Computed values

When Y2ScPt6Pd3 (C2/m) (+1.5% biaxial strain in the (010) plane) is calculated with r²SCAN, the density of states within about 0.4 eV of the Fermi energy is 0.651 states/eV per atom, the E(ε) − E(0) is 7.033 meV/atom and the average in-plane normal stress (+ tensile, − compressive) is 4.380 GPa.

We ran r²SCAN+D3(BJ)-ATM+SOC on hexagonal Zr₂ZnAl₃ (P6₃/mmc, hexagonal) and found that its density of states within about 0.4 eV of the Fermi energy is 0.512 states/eV per atom.

We ran WC on monoclinic Sc₄PAsBiSb (P2/m, monoclinic) and found that its density of states within about 0.4 eV of the Fermi energy is 0.293 states/eV per atom.

When Mg2ScAg (P4/mmm) is calculated with PBEsol, the density of states within about 0.4 eV of the Fermi energy is 0.727 states/eV per atom and the maximum zone-centre phonon frequency ω_max of the modelled cell is 329.0 1/cm.

When orthorhombic VPd₂Cd (Cmmm, orthorhombic) is calculated with r²SCAN, the density of states within about 0.4 eV of the Fermi energy is 0.737 states/eV per atom and the maximum zone-centre phonon frequency ω_max of the modelled cell is 271.1 1/cm.

We ran PBEsol on L10 MnPd (P4/mmm) (+3% uniaxial strain along [001]) and found that its density of states within about 0.4 eV of the Fermi energy is 0.612 states/eV per atom, its maximum zone-centre phonon frequency ω_max of the modelled cell is 213.9 1/cm, its maximum atom-resolved spin moment is 3.692 μB, its E(ε) − E(0) is 5.162 meV/atom and its axial stress under uniaxial loading (tensile positive) is 3.874 GPa. Measurements on unstrained MnPd (CuAuI type, P4/mmm) find an ordered moment of 4.4 μB (for Mn, 298 K, neutron diffraction).

When monoclinic ordered Mg₂Pd₃Sb₀.₅As₀.₅ (C2/m, monoclinic) is calculated with r²SCAN+SOC, the density of states within about 0.4 eV of the Fermi energy is 0.332 states/eV per atom.

When orthorhombic ZnCd₂Se₃ (I2₁2₁2₁, orthorhombic) is calculated with LDA, the density of states within about 0.4 eV of the Fermi energy is 0.078 states/eV per atom.

We ran optB86b-vdW on monoclinic Mg₄Pd₃AuAl₂ (C2, monoclinic) and found that its density of states within about 0.4 eV of the Fermi energy is 0.361 states/eV per atom.

When orthorhombic ordered Mn₂FeSi₁.₅Ge₁.₅ (Imm2, orthorhombic) is calculated with HSE06, the density of states within about 0.4 eV of the Fermi energy is 0.352 states/eV per atom, the degree of spin polarisation around EF is 2.90 % and the maximum atom-resolved spin moment is 3.707 μB.

We ran LDA on orthorhombic Ca₂Co₄B₄ON (Cmmm, orthorhombic) (uniaxial strain ε = -1.2% along [100]) and found that its density of states within about 0.4 eV of the Fermi energy is 0.532 states/eV per atom.

When orthorhombic ordered Ti₃Te₁.₅Se₀.₅ (Amm2, orthorhombic) is calculated with rVV10, the density of states within about 0.4 eV of the Fermi energy is 0.878 states/eV per atom, the Voigt–Reuss–Hill shear modulus is 29.82 GPa, the polycrystalline Young's modulus (Hill) is 74.69 GPa, the maximum zone-centre phonon frequency ω_max of the modelled cell is 297.5 1/cm, the ΔH_mix relative to Ti₃Te₂ (I4/mmm) and Ti₃Se₂ (I4/mmm) is 5.933 meV/atom and the Hill-averaged Poisson ratio is 0.253.

When orthorhombic La₂PdIrIn₄ (Amm2, orthorhombic) is calculated with HSE06, the density of states within about 0.4 eV of the Fermi energy is 0.483 states/eV per atom, the Voigt–Reuss–Hill shear modulus is 30.61 GPa, the polycrystalline Young's modulus (Hill) is 81.76 GPa, the maximum zone-centre phonon frequency ω_max of the modelled cell is 153.6 1/cm, the ΔH_mix relative to LaIrIn₂ (Cmcm) and LaPdIn₂ (Cmcm) is 7.392 meV/atom and the Hill-averaged Poisson ratio is 0.336.

We ran PBEsol+D3(BJ) on La2Al2Se (C2/m) and found that its density of states within about 0.4 eV of the Fermi energy is 0.439 states/eV per atom.

We ran rMS-RPBEl on hexagonal ordered SnSe₁.₅Te₀.₅ (P-6m2, hexagonal) (remark: doubtful) and found that its density of states within about 0.4 eV of the Fermi energy is 0.430 states/eV per atom.

When tetragonal LaSi₂Sb (P4/mmm, tetragonal) is calculated with TM (remark: doubtful), the density of states within about 0.4 eV of the Fermi energy is 0.538 states/eV per atom.

We ran r²SCAN+SOC on trigonal TaRuN₂ (P321, trigonal) and found that its density of states within about 0.4 eV of the Fermi energy is 0.503 states/eV per atom.

When orthorhombic ZrRu₂In (Cmmm, orthorhombic) is calculated with r²SCAN, the density of states within about 0.4 eV of the Fermi energy is 0.626 states/eV per atom and the maximum zone-centre phonon frequency ω_max of the modelled cell is 235.7 1/cm.

When orthorhombic ordered BaTeSe₀.₅S₁.₅ (Fmm2, orthorhombic) is calculated with r²SCAN, the density of states within about 0.4 eV of the Fermi energy is 0.157 states/eV per atom and the maximum zone-centre phonon frequency ω_max of the modelled cell is 231.7 1/cm.

When tetragonal VAu (P4/mmm, tetragonal) is calculated with mBEEF, the density of states within about 0.4 eV of the Fermi energy is 1.089 states/eV per atom.

When MnGa4 (Im-3m) (-1% biaxial strain in the (111) plane) is calculated with HSE06, the density of states within about 0.4 eV of the Fermi energy is 0.225 states/eV per atom, the maximum atom-resolved spin moment is 2.910 μB, the E(ε) − E(0) is 1.932 meV/atom and the average in-plane normal stress (+ tensile, − compressive) is -1.744 GPa. As measured, unstrained MnGa4 (cubic PtHg4 type, Im-3m) has an ordered moment of 0.8 μB (for Mn, 1.5 K, neutron powder diffraction).

When TiTaVC2 (C2) is calculated with r²SCAN+SOC, the density of states within about 0.4 eV of the Fermi energy is 0.445 states/eV per atom and the ΔH_mix relative to TiTa₂C₂ (Immm) and TiV₂C₂ (Immm) is 36.05 meV/atom.

We ran TASK on rhombohedral Ge₃Sn₄ (R3m, rhombohedral) and found that its density of states within about 0.4 eV of the Fermi energy is 0.051 states/eV per atom.

We ran PBEsol on monoclinic Cd₆S₃SeTe₂ (C2/m, monoclinic) and found that its density of states within about 0.4 eV of the Fermi energy is 0.216 states/eV per atom.

We ran r²SCAN+SOC on Ti2WAl3 (P2/m) and found that its density of states within about 0.4 eV of the Fermi energy is 0.580 states/eV per atom.

We ran PBEsol on tetragonal Cu₂Co₂PtNi (P4/mmm, tetragonal) and found that its density of states within about 0.4 eV of the Fermi energy is 1.123 states/eV per atom, its degree of spin polarisation around EF is -57.32 % and its maximum atom-resolved spin moment is 1.695 μB.

We ran HSEsol on monoclinic Ru₅Si (P2/m, monoclinic) and found that its density of states within about 0.4 eV of the Fermi energy is 0.721 states/eV per atom.

We ran r²SCAN on monoclinic Sc₃C₂ (C2/m, monoclinic) and found that its density of states within about 0.4 eV of the Fermi energy is 0.346 states/eV per atom and its maximum zone-centre phonon frequency ω_max of the modelled cell is 635.2 1/cm.

When MnRh (Pm-3m) is calculated with r²SCAN (remark: not the ground state), the density of states within about 0.4 eV of the Fermi energy is 0.913 states/eV per atom and the maximum atom-resolved spin moment is 4.012 μB. Measurements on MnRh (tetragonal CuAu (L1_0) type, P4/mmm) find an ordered moment of 2.3 μB (for Mn, 77 K, neutron diffraction).

When monoclinic MgPd₂Au (C2/m, monoclinic) is calculated with r²SCAN+D3(BJ), the density of states within about 0.4 eV of the Fermi energy is 0.484 states/eV per atom.

When monoclinic MnReIr₁₀ (C2/m, monoclinic) is calculated with rev-vdW-DF2, the density of states within about 0.4 eV of the Fermi energy is 0.880 states/eV per atom, the degree of spin polarisation around EF is 13.50 % and the maximum atom-resolved spin moment is 2.502 μB.

We ran r²SCAN on tetragonal Y₆ZnAg (I4/mmm, tetragonal) and found that its density of states within about 0.4 eV of the Fermi energy is 1.288 states/eV per atom, its maximum zone-centre phonon frequency ω_max of the modelled cell is 150.3 1/cm and its ΔH_mix relative to Y₃Zn (P4/mmm) and Y₃Ag (P4/mmm) is 3.532 meV/atom.